Simulation summary

We ran LDA on the (010) Zn<sub>3</sub>S<sub>2</sub>Se surface (Cc, monoclinic) (17.2 Å thick) and found that its EA is 3.99 eV.
When the (11-20) InGaN<sub>2</sub> surface (P3m1, trigonal) (6.7 Å thick) is calculated with HSE06@PBE, the calculated direct band gap is 1.841 eV. In experiments on In0.5Ga0.5N (alloy, wurtzite, P63mc), the band gap is 1.75 eV (film, 295 K, optical absorption).